Calculated properties

Within PBE+D3(BJ), MgZnCl₄ in P2/m is found to have a V/N of 21.6 Å^3/atom.
Within DFT (PBEsol), RuFe₂Ni in P4/mmm is found to have a V/N of 11.5 Å^3/atom.
Within DFT (PBEsol), TiNb₅W₂C₄ in Pm is found to have a V/N of 13.2 Å^3/atom.
Within SevenNet-0+D3(BJ) (machine-learned potential), TiSn₂Si₃O₁₂ in P2 is found to have a V/N of 15.1 Å^3/atom.
BeZnO2 in Pmn21 was studied in DFT (PBEsol), where its V/N equals 9.1 Å^3/atom.
Within r2SCAN meta-GGA, Si₃C₅ in P4̄3m is found to have a V/N of 9.2 Å^3/atom.
Pd₄Se in P4̄2₁c was studied in DFT (PBEsol), where its V/N equals 15.4 Å^3/atom.
Within DFT (PBEsol), MgYLu in C2 is found to have a V/N of 27.3 Å^3/atom.
Bi₂Sb₂Se₃S₃ in Cm was studied in PET-MAD-S 1.6+D3(BJ) (machine-learned potential), where its V/N equals 26.4 Å^3/atom.
Within PBE+D3(BJ), Sb₂SSeTe in R3m is found to have a V/N of 26.9 Å^3/atom.
Within DFT (PBEsol), Ag₂NbAsO₆ in R32 is found to have a V/N of 13.8 Å^3/atom.
InBAs2 in R3m was studied in MACE-MPA-0 (machine-learned potential), where its V/N equals 21.8 Å^3/atom.
Within GFN1-xTB (tight binding), InGaAl₂P₃As in Pmm2 is found to have a V/N of 22.7 Å^3/atom.
Within DFT (PBEsol), InGa2PAs2 in Imm2 is found to have a V/N of 23.5 Å^3/atom.
Within DFT (PBE), Sn₄SiC₄Ge in I4̄ is found to have a V/N of 17.0 Å^3/atom.
Nb2O5 in Pmmn was studied in DFT (PBEsol), where its V/N equals 13.9 Å^3/atom. In the lab, Nb2O5 (C2/c) shows a volume of 11.91 Å³/atom (diffraction).